Computed values

[r²SCAN+D3] Bi2Cl8Hg3S2 (C2/m, no. 12): mean atomic volume = 26.7 Å³ per atom; vs experiment: volume = 26.40 Å³/atom (293 K, diffraction)
[HSE06+D3] rock-salt EuSe: formation energy = -2.36 eV per atom; vs experiment: formation enthalpy = -450.4 kJ/mol (298 K)
[RPBE] CoP (Pnma, no. 62): unit-cell edge length a = 5.099 angstrom, b-axis length = 3.288 angstrom, length of lattice vector c = 5.580 angstrom; vs experiment: a = 5.6 Å (oP8, on the paper's own axes)
[SCAN] rock-salt CaSe (Fm-3m, no. 225): mean atomic volume = 26.0 Å³ per atom
[r²SCAN0] CuGd2O4 (I4/mmm, no. 139): calculated E_gap = 4.05 eV; vs experiment: band gap = 1.41 eV (powder, diffuse reflectance)
[vdW-DF-cx] lacunar spinel GaSe8V4 (F-43m, no. 216): spin moment of vanadium = 1.15 Bohr magnetons
[MS2] Ba3ClO10P3 (Pca21, no. 29): mean atomic volume = 16.7 Å³ per atom; vs experiment: volume = 16.64 Å³/atom (293 K, diffraction)
[r²SCAN+rVV10] lawrencite (Cl2Fe) (R-3m, no. 166): formation energy = -1.15 eV per atom; vs experiment: formation enthalpy = -342 kJ/mol, or -1.18 eV/atom (298 K)
[rev-vdW-DF2] wurtzite CuH: formation energy = 0.14 eV per atom; vs experiment: formation enthalpy = 5.1 kcal/mol (298 K)
[revPBE] CeK2O8P2 (I41/amd, no. 141): unit-cell edge length a = 6.983 angstrom, length of lattice vector c = 18.103 angstrom; vs experiment: a = 7.032, c = 16.68 Å (diffraction)
[PBE+D3] double perovskite Cl6Cs2FeNa: spin moment of iron = 3.85 Bohr magnetons; vs experiment: ordered moment = 3.4 μB (for Fe, 1.5 K, neutron powder diffraction)
[G0W0@r²SCAN, plus r²SCAN's shift by spin-orbit coupling] Zn2P2S6 (C2/m), on the r2SCAN+rVV10 structure: calculated E_gap = 3.49 eV; vs experiment: band gap = 3.3 eV (optical absorption)
[BEEF-vdW] BaO6SrTi2 (Fm-3m, no. 225): unit-cell edge length a = 7.987 angstrom
[PBE] wurtzite MgTe (P63mc): calculated smallest direct gap = 2.33 eV; vs experiment: band gap = 3.49 eV (β, wurtzite, direct)
[optB86b-vdW] CsSbS2 (P21/c): unit-cell edge length a = 7.513 angstrom, b-axis length = 9.754 angstrom, length of lattice vector c = 7.170 angstrom, lattice angle β = 102.51 deg; vs experiment: a = 7.715, c = 7.059 Å (structure determination, on the paper's own axes)
[DD-RSH-CAM with spin-orbit coupling] GeP4Rb4S12 (C2/c, no. 15), at the r2SCAN+rVV10 geometry: calculated smallest direct gap = 4.32 eV
[r2SCAN] orthorhombic OsB2 (Pmmn): energy of cohesion = 7.02 eV per atom
[LDA] CuP2 (P21/c, no. 14): calculated E_gap = 0.71 eV; vs experiment: band gap = 1.51 eV (optical absorption edge at room temperature)
[RPA] rock-salt SrTe (Fm-3m), on the r2SCAN+rVV10 structure: incompressibility = 37 GPa; vs experiment: bulk modulus = 39.5 GPa (powder)
[MS2] Br2Ti (P-3m1, no. 164) (remark: in its own antiferromagnetic order): net spin moment = 0.00 μB/atom
[PBEsol] marcasite-type RuSb2 (Pnnm, no. 58): unit-cell edge length a = 5.959 angstrom, b-axis length = 6.666 angstrom; vs experiment: a = 5.951, b = 6.674, c = 3.179 Å (X-ray diffraction, on the paper's own axes)
[optB86b-vdW] russellite Bi2O6W: mean atomic volume = 13.7 Å³ per atom; vs experiment: volume = 13.53 Å³/atom (296 K, diffraction)
[vdW-DF2] graphite (C) (P63/mmc, no. 194): mean atomic volume = 9.3 Å³ per atom; vs experiment: volume = 8.82 Å³/atom (diffraction)
[r²SCAN0] β-BFe (Pnma, no. 62): incompressibility = 174 GPa; vs experiment: bulk modulus = 248 GPa (powder, X-ray diffraction in a diamond anvil cell to 24 GPa)